Co2Mn (space group P-3m1, trigonal) was studied in MEAM (force field), where its average volume per atom equals 11.3 Å³/atom.

Within r2SCAN, CdPdSb3 (space group I4mm, tetragonal) (remark: doubtful) is found to have an average DOS within approximately ±0.2 eV of the Fermi level of 0.447 states/eV per atom.

Cu6GeGa (space group Pmm2, orthorhombic) was studied in PBE (remark: doubtful: it includes the strain energy of another functional's geometry), where its formation energy per atom equals -0.04 eV per atom.

Co4WTa (space group F-43m, cubic) was studied in MACE-MPA-0 (machine-learned potential), where its average volume per atom equals 12.4 Å³/atom.

Al6CuAuHf4 (space group C2/m, monoclinic) (+1% biaxial strain in (001), no Poisson relaxation) was studied in PBEsol, where its calculated energy gap equals 0.00 eV.

Within LDA, MnNi (space group R-3m) (on the lattice of MoNi) is found to have an average DOS within approximately ±0.2 eV of the Fermi level of 1.754 states/eV per atom, a mean carrier speed at the Fermi energy of 2.278 10⁵ m/s, a spin polarization near EF of -13.18 % and a maximum local spin moment of 2.858 Bohr magnetons.

Measurements on unstrained NiO (R-3m) find a band gap of 4.0 eV (powder, O K-edge x-ray emission and absorption). NiO (space group R-3m, rhombohedral) (uniaxial strain ∥ [0001]: +2.4%) was studied in revPBE, where its calculated energy gap equals 0.99 eV.

Measurements on SbNbO4 (Pna21) find a volume of 13.47 Å³/atom (diffraction). Within PBEsol, SbNbO4 (space group Pnna, orthorhombic) is found to have an average volume per atom of 13.8 Å³/atom.